DFT results

Sr3Bi2 in R-3c was studied in MACE-MPA-0 (machine-learned potential), where its elastic modulus C44 equals 7.34 GPa, its Hill-averaged Poisson ratio equals 0.389, its isotropic aggregate VP equals 2.498 km/s, its polycrystalline shear wave velocity equals 1.063 km/s and its elastic-constant Debye temperature TD equals 99.60 K.
Fe4Co5 in I4/mmm was studied in PET-OMat-S (machine-learned potential), where its elastic modulus C44 equals 122.4 GPa, its Hill-averaged Poisson ratio equals 0.296, its isotropic aggregate VP equals 5.802 km/s, its polycrystalline shear wave velocity equals 3.121 km/s and its elastic-constant Debye temperature TD equals 461.1 K.
ScAgSe2 in P-3m1 was studied in PET-MAD-S 1.6+D3(BJ) (machine-learned potential), where its elastic modulus C44 equals 16.06 GPa, its Hill-averaged Poisson ratio equals 0.344, its isotropic aggregate VP equals 4.147 km/s, its polycrystalline shear wave velocity equals 2.025 km/s and its elastic-constant Debye temperature TD equals 243.7 K.
Within PET-MAD-S 1.6 (machine-learned potential), Hf2ZrVN4 in R3m is found to have an elastic modulus C44 of 174.1 GPa, a Hill-averaged Poisson ratio of 0.264, an isotropic aggregate VP of 6.243 km/s, a polycrystalline shear wave velocity of 3.537 km/s and an elastic-constant Debye temperature TD of 526.0 K.
Within PET-OMat-S (machine-learned potential), Pt2NiCu5 in R3m is found to have an elastic modulus C44 of 54.03 GPa, a Hill-averaged Poisson ratio of 0.324, an isotropic aggregate VP of 4.615 km/s, a polycrystalline shear wave velocity of 2.357 km/s and an elastic-constant Debye temperature TD of 335.3 K.
Within r2SCAN+D3(BJ), SrTl2O2 in R-3m is found to have an elastic modulus C44 of 16.63 GPa and a Hill-averaged Poisson ratio of 0.284.
V5Ru2Fe in I4/mmm was studied in SevenNet-0 (machine-learned potential), where its elastic modulus C44 equals 56.46 GPa, its Hill-averaged Poisson ratio equals 0.386, its isotropic aggregate VP equals 5.703 km/s, its polycrystalline shear wave velocity equals 2.458 km/s and its elastic-constant Debye temperature TD equals 349.5 K.
ZrCrAlC in P-6m2 was studied in MACE-MPA-0 (machine-learned potential), where its elastic modulus C44 equals 118.8 GPa, its Hill-averaged Poisson ratio equals 0.265, its isotropic aggregate VP equals 7.030 km/s, its polycrystalline shear wave velocity equals 3.975 km/s and its elastic-constant Debye temperature TD equals 548.0 K.
Ba2AgO4 in I4/mmm was studied in SevenNet-l3i5 (machine-learned potential), where its elastic modulus C44 equals 30.12 GPa, its Hill-averaged Poisson ratio equals 0.295, its isotropic aggregate VP equals 4.455 km/s, its polycrystalline shear wave velocity equals 2.400 km/s and its elastic-constant Debye temperature TD equals 309.9 K.
Within PBEsol+D3, chalcopyrite AgAlS2 in I-42d is found to have an elastic modulus C44 of 23.12 GPa, a Hill-averaged Poisson ratio of 0.393, an isotropic aggregate VP of 5.077 km/s, a polycrystalline shear wave velocity of 2.134 km/s and an elastic-constant Debye temperature TD of 262.7 K.
Within PBEsol, Rb2MnF5 in P4/mmm (remark: not the ground state) is found to have an elastic modulus C44 of 9.13 GPa, a largest single-site spin moment (m_max) of 3.642 μB, a Hill-averaged Poisson ratio of 0.295, an isotropic aggregate VP of 3.216 km/s, a polycrystalline shear wave velocity of 1.734 km/s and an elastic-constant Debye temperature TD of 217.3 K. Experimentally, Rb2MnF5 (P4/mmm) has an ordered moment of 3.3 μB (for Mn, give or take 0.1, by neutron diffraction, on a powder).
Within MACE-MPA-0 (machine-learned potential), CuAuO2 in P63/mmc is found to have an elastic modulus C44 of 24.37 GPa, a Hill-averaged Poisson ratio of 0.398, an isotropic aggregate VP of 4.083 km/s, a polycrystalline shear wave velocity of 1.683 km/s and an elastic-constant Debye temperature TD of 246.2 K.
MnFe2CoNi2 in P4/mmm was studied in MACE-MPA-0 (machine-learned potential), where its elastic modulus C44 equals 114.3 GPa, its Hill-averaged Poisson ratio equals 0.305, its isotropic aggregate VP equals 4.770 km/s, its polycrystalline shear wave velocity equals 2.526 km/s and its elastic-constant Debye temperature TD equals 371.4 K.
Cs3AgO in P63/mmc was studied in HSE06, where its elastic modulus C44 equals 1.19 GPa, its Hill-averaged Poisson ratio equals 0.282, its isotropic aggregate VP equals 1.549 km/s, its polycrystalline shear wave velocity equals 0.853 km/s and its elastic-constant Debye temperature TD equals 79.96 K.
Ti2PtAl3 in P63/mmc was studied in MACE-MPA-0 (machine-learned potential), where its elastic modulus C44 equals 66.97 GPa, its Hill-averaged Poisson ratio equals 0.269, its isotropic aggregate VP equals 5.739 km/s, its polycrystalline shear wave velocity equals 3.226 km/s and its elastic-constant Debye temperature TD equals 425.0 K.
Within MEAM (force field), Fe3CoNi3 in R3m is found to have an elastic modulus C44 of 55.12 GPa, a Hill-averaged Poisson ratio of 0.337, an isotropic aggregate VP of 5.803 km/s, a polycrystalline shear wave velocity of 2.875 km/s and an elastic-constant Debye temperature TD of 427.2 K.
Within SevenNet-0 (machine-learned potential), MgAcReO6 in P312 is found to have an elastic modulus C44 of 36.67 GPa, a Hill-averaged Poisson ratio of 0.350, an isotropic aggregate VP of 4.608 km/s, a polycrystalline shear wave velocity of 2.214 km/s and an elastic-constant Debye temperature TD of 303.3 K.
Na2HgSnSe4 in I-4 was studied in PET-OMAD-S (machine-learned potential), where its elastic modulus C44 equals 10.70 GPa, its Hill-averaged Poisson ratio equals 0.396, its isotropic aggregate VP equals 2.583 km/s, its polycrystalline shear wave velocity equals 1.072 km/s and its elastic-constant Debye temperature TD equals 115.7 K.
RbCrSe2 in P-3m1 was studied in SevenNet-0 (machine-learned potential), where its elastic modulus C44 equals 19.93 GPa, its Hill-averaged Poisson ratio equals 0.272, its isotropic aggregate VP equals 3.903 km/s, its polycrystalline shear wave velocity equals 2.183 km/s and its elastic-constant Debye temperature TD equals 246.1 K.
Within BEEF-vdW, ordered Ba0.5Ca0.5As in P-6m2 is found to have an elastic modulus C44 of 23.68 GPa, a Hill-averaged Poisson ratio of 0.249, an isotropic aggregate VP of 3.997 km/s, a polycrystalline shear wave velocity of 2.311 km/s and an elastic-constant Debye temperature TD of 239.7 K.
Ti2InS in R-3m was studied in MACE-MPA-0 (machine-learned potential), where its elastic modulus C44 equals 41.57 GPa and its Hill-averaged Poisson ratio equals 0.311.
LaScRu2O6 in R3 was studied in MACE-MPA-0 (machine-learned potential), where its elastic modulus C44 equals 52.50 GPa, its largest normal-mode wavenumber at the simulation cell's Brillouin-zone center equals 520.5 cm-1, its Hill-averaged Poisson ratio equals 0.363, its isotropic aggregate VP equals 5.715 km/s, its polycrystalline shear wave velocity equals 2.648 km/s and its elastic-constant Debye temperature TD equals 382.0 K.
Within PET-OMat-S (machine-learned potential), NbRuNiAl in I-4m2 is found to have an elastic modulus C44 of 83.42 GPa, a Hill-averaged Poisson ratio of 0.363, an isotropic aggregate VP of 5.810 km/s, a polycrystalline shear wave velocity of 2.692 km/s and an elastic-constant Debye temperature TD of 372.0 K.
Sc2PdAg in Fm-3m was studied in PBEsol, where its elastic modulus C44 equals 42.68 GPa, its Hill-averaged Poisson ratio equals 0.359, its isotropic aggregate VP equals 4.709 km/s, its polycrystalline shear wave velocity equals 2.205 km/s and its elastic-constant Debye temperature TD equals 280.3 K.
Within SevenNet-0 (machine-learned potential), HfAgZn in P4/nmm (remark: doubtful: it relaxed to a cell whose proportions differ from the given one's by over 8%) is found to have an elastic modulus C44 of 28.53 GPa, a Hill-averaged Poisson ratio of 0.422, an isotropic aggregate VP of 3.343 km/s, a polycrystalline shear wave velocity of 1.226 km/s and an elastic-constant Debye temperature TD of 157.4 K.
Within EAM (force field), WMo2Co2 in I4mm is found to have an elastic modulus C44 of 98.18 GPa, a Hill-averaged Poisson ratio of 0.312, an isotropic aggregate VP of 5.344 km/s, a polycrystalline shear wave velocity of 2.792 km/s and an elastic-constant Debye temperature TD of 384.0 K.
Na3LaCl6 in R-3 was studied in SevenNet-0+D3(BJ) (machine-learned potential), where its elastic modulus C44 equals 10.73 GPa, its Hill-averaged Poisson ratio equals 0.315, its isotropic aggregate VP equals 3.580 km/s, its polycrystalline shear wave velocity equals 1.860 km/s and its elastic-constant Debye temperature TD equals 204.8 K.
In3PSb2 in P-3m1 was studied in PET-MAD-S 1.6 (machine-learned potential), where its elastic modulus C44 equals 36.81 GPa, its Hill-averaged Poisson ratio equals 0.323, its isotropic aggregate VP equals 3.631 km/s, its polycrystalline shear wave velocity equals 1.859 km/s and its elastic-constant Debye temperature TD equals 210.5 K.
Within PET-OMat-S (machine-learned potential), Ti2Co2Pd in P4/mbm is found to have an elastic modulus C44 of 57.41 GPa, a Hill-averaged Poisson ratio of 0.343, an isotropic aggregate VP of 5.623 km/s, a polycrystalline shear wave velocity of 2.746 km/s and an elastic-constant Debye temperature TD of 385.0 K.
Y2PdGa in Fm-3m was studied in LDA, where its elastic modulus C44 equals 36.81 GPa, its Hill-averaged Poisson ratio equals 0.378, its isotropic aggregate VP equals 4.225 km/s, its polycrystalline shear wave velocity equals 1.872 km/s and its elastic-constant Debye temperature TD equals 228.4 K.
Rh4Pt5 in I4/mmm was studied in PET-OMAD-S (machine-learned potential), where its elastic modulus C44 equals 137.7 GPa, its Hill-averaged Poisson ratio equals 0.311, its isotropic aggregate VP equals 4.881 km/s, its polycrystalline shear wave velocity equals 2.556 km/s and its elastic-constant Debye temperature TD equals 350.8 K.
Within PET-OMat-S (machine-learned potential), W5RuIr4 in P4/mmm is found to have an elastic modulus C44 of 201.6 GPa, a Hill-averaged Poisson ratio of 0.276, an isotropic aggregate VP of 5.266 km/s, a polycrystalline shear wave velocity of 2.931 km/s and an elastic-constant Debye temperature TD of 392.7 K.